How well do first-principles methods describe ScNi4Sn (F-43m)?

Volume: calculated: PBEsol 13.15 Å³/atom; r²SCAN 13.32 Å³/atom; PBE 13.77 Å³/atom | lab: 13.67 Å³/atom (diffraction)